First-principles data

Formula, Space group, expt., Method, Formation energy [eV per atom]
BaLiSb, P-6m2, -, HSEsol, -1.06
vacancy-ordered double perovskite rubidium hexaiodotellurate(IV), P4/mnc, -, DFT-r2SCAN, -0.89
thallium monotelluride, I4/mcm, "formation enthalpy = -45 kJ/mol (at 298 K, by electromotive force measurements)", DFT-r2SCAN, -0.29
MnNaK2P2, Ibam, -, DFT-PBE, -0.38